DFT results

Crystal & Symmetry & System & Functional & Remark & Result & experiment \\
\hline
Zr$_{2}$O & #164 & - & r²SCAN & - & calculated density 6.824 g/cm³; mean nearest-neighbour (NN) spacing 2.321 Å; a 3.275 Å; lattice parameter c 5.200 Å; ⟨d$_{NN}$⟩ (Zr site, 3-fold coordination) 2.321 Å & - \\
Zr$_{2}$YSe$_{4}$ & #10 & - & r²SCAN & - & calculated density 5.667 g/cm³; mean nearest-neighbour (NN) spacing 2.745 Å; a 6.497 Å; lattice constant b 3.816 Å; lattice parameter c 6.943 Å; lattice parameter β (conventional cell) 91.29 ° & - \\
InGa$_{2}$NAsP & #8 & - & r²SCAN & - & calculated density 5.333 g/cm³; mean nearest-neighbour (NN) spacing 2.207 Å & - \\
TaTiW$_{2}$ & #123 & - & r²SCAN & - & calculated density 15.07 g/cm³; mean nearest-neighbour (NN) spacing 2.772 Å & - \\
LiGaSTe & P3m1 & - & r2SCAN+D3(BJ) & - & calculated density 4.415 g/cm³; a 3.506 Å; ⟨d$_{NN}$⟩ (Li site, 4-fold coordination) 2.600 Å & - \\
SrIn & #194 & - & r²SCAN & - & calculated density 4.016 g/cm³; mean nearest-neighbour (NN) spacing 3.189 Å; a 4.817 Å; lattice parameter c 16.66 Å; shortest In nearest-neighbor distance 2.781 Å & - \\
LaCoC2 & P41 & - & r²SCAN & - & calculated density 6.827 g/cm³; mean nearest-neighbour (NN) spacing 1.856 Å; a 3.861 Å; lattice parameter c 14.48 Å; ⟨d$_{NN}$⟩ (Co site, 4-fold coordination) 1.997 Å & - \\
TlCuBrI & #156 & - & r²SCAN & - & calculated density 5.535 g/cm³; mean nearest-neighbour (NN) spacing 2.679 Å; a 4.329 Å; lattice parameter c 8.777 Å; ⟨d$_{NN}$⟩ (Tl site, 4-fold coordination) 3.243 Å & - \\
ZrNCl & #129 & - & PBEsol & - & calculated density 4.599 g/cm³; mean nearest-neighbour (NN) spacing 2.402 Å; a 3.645 Å; lattice parameter c 7.648 Å; ⟨d$_{NN}$⟩ (Zr site, 4-fold coordination) 2.095 Å & - \\
Nb$_{6}$V$_{7}$ & #166 & - & PBEsol & - & calculated density 7.616 g/cm³; mean nearest-neighbour (NN) spacing 2.610 Å; a 5.002 Å; lattice parameter c 27.59 Å; d$_{avg}$ (V site to first-shell neighbours) 2.718 Å & - \\
UAsS & #129 & - & PBEsol & - & calculated density 10.01 g/cm³; mean nearest-neighbour (NN) spacing 2.723 Å; a 3.801 Å; lattice parameter c 7.924 Å; ⟨d$_{NN}$⟩ (S site, 5-fold coordination) 2.740 Å & density 9.326 g/cm³ (PbFCl type, X-ray diffraction), a = 3.86, c = 8.128 Å (diffraction) \\
In$_{3}$NAsSb & #8 & ordered Cm structure with 56% unlike-atom pairs & PBEsol & - & calculated density 6.148 g/cm³; mean nearest-neighbour (NN) spacing 2.388 Å; a 21.97 Å; lattice constant b 4.052 Å; lattice parameter c 7.078 Å; lattice parameter β (conventional cell) 107.9 ° & - \\
Sc$_{3}$Cu & #221 & - & r²SCAN & - & calculated density 4.033 g/cm³; mean nearest-neighbour (NN) spacing 3.068 Å; a 4.339 Å; ⟨d$_{NN}$⟩ (Sc site, 12-fold coordination) 3.068 Å & - \\
Ga$_{3}$AlBSb$_{5}$ & #160 & - & r²SCAN & - & calculated density 5.294 g/cm³; mean nearest-neighbour (NN) spacing 2.544 Å; a 4.224 Å; lattice parameter c 52.10 Å; d$_{avg}$ (Sb site to first-shell neighbours) 2.589 Å & - \\
TiCoGe & #186 & - & PBEsol & - & calculated density 7.333 g/cm³; mean nearest-neighbour (NN) spacing 2.405 Å; a 3.967 Å; lattice parameter c 5.961 Å; shortest Co nearest-neighbor distance 2.355 Å & - \\
CaPtSi3 & Cmmm & - & r²SCAN & - & calculated density 5.751 g/cm³; mean nearest-neighbour (NN) spacing 2.505 Å; a 4.059 Å; lattice constant b 21.79 Å; lattice parameter c 4.172 Å; ⟨d$_{NN}$⟩ (Pt site, 5-fold coordination) 2.399 Å & - \\
ZrTaI$_{6}$ & #162 & - & r2SCAN+D3(BJ) & doubtful: the cells may be in different spin or electronic states, so their differences needn't come from the stated change & calculated density 5.931 g/cm³; mean nearest-neighbour (NN) spacing 2.845 Å; a 7.289 Å; lattice parameter c 6.290 Å; ⟨d$_{NN}$⟩ (Ta site, 6-fold coordination) 2.838 Å & - \\
In$_{3}$AsSb$_{2}$ & #164 & ordered P3m1 structure with 17% unlike-atom pairs & r²SCAN & doubtful: a label or description may not fit the structure that was computed & calculated density 6.931 g/cm³; mean nearest-neighbour (NN) spacing 2.943 Å; a 4.168 Å; lattice parameter c 21.12 Å & - \\
Mn$_{2}$MoN & #166 & - & PBEsol & not the ground state & calculated density 8.501 g/cm³; mean nearest-neighbour (NN) spacing 2.122 Å; a 2.737 Å; lattice parameter c 19.86 Å; shortest Mo nearest-neighbor distance 2.720 Å & - \\
Pb$_{2}$BeZnSe$_{4}$ & #47 & - & r²SCAN & - & calculated density 6.915 g/cm³; mean nearest-neighbour (NN) spacing 2.760 Å; a 3.981 Å; lattice constant b 5.684 Å; lattice parameter c 8.539 Å; ⟨d$_{NN}$⟩ (Be site, 6-fold coordination) 2.683 Å & - \\
Ta$_{2}$SnS$_{4}$Se$_{2}$ & #156 & - & r2SCAN+D3(BJ) & - & calculated density 6.461 g/cm³; mean nearest-neighbour (NN) spacing 2.554 Å; a 3.443 Å; lattice parameter c 19.19 Å; ⟨d$_{NN}$⟩ (Sn site, 6-fold coordination) 2.666 Å & - \\
SnSeS & P-4m2 & - & rev-vdW-DF2 & - & calculated density 4.623 g/cm³; mean nearest-neighbour (NN) spacing 2.514 Å; a 3.880 Å; lattice parameter c 10.96 Å; ⟨d$_{NN}$⟩ (Sn site, 4-fold coordination) 2.514 Å & - \\
RuPN & #8 & - & r²SCAN & - & calculated density 6.990 g/cm³; mean nearest-neighbour (NN) spacing 1.834 Å; a 9.087 Å; lattice constant b 5.644 Å; lattice parameter c 5.411 Å; lattice parameter β (conventional cell) 90.25 ° & - \\
CuMoF$_{6}$ & #143 & - & PBEsol & doubtful & calculated density 4.198 g/cm³; mean nearest-neighbour (NN) spacing 1.922 Å; a 5.233 Å; lattice parameter c 13.68 Å & - \\